According to r2SCAN, ordered Sn1.5Ge3.5C in Cm has a calculated band gap of 0.00 eV.

According to HSE06, PbSn2S3 in P-3m1 (-2.25% uniaxial strain along [1-100], other dimensions held) has a calculated band gap of 0.00 eV.

According to LDA, ordered Cs0.75Na0.25Te in Immm (uniaxial strain ε = -1.6% along [001]) has a calculated band gap of 0.16 eV.

According to r2SCAN, ScBr2I in P63/mmc has a calculated band gap of 0.00 eV.

In experiments on GeO2 (rutile, P42/mnm), the band gap is 4.68 eV (10 K, optical absorption). According to PBEsol, alpha-cristobalite germanium dioxide in P41212 has a calculated band gap of 3.38 eV.

According to PBEsol+DMFT, erbium cobalt carbide (ErCoC) in P42/mmc (uniaxial strain ε = +1.6% along [100]) (remark: 4f levels left out) has a calculated band gap of 0.00 eV.

At the revM06 level, AuCd2InS4 in I-42m shows a calculated band gap of 2.54 eV.

According to HSE06, BaRu2GeP in I4mm has a calculated band gap of 0.00 eV.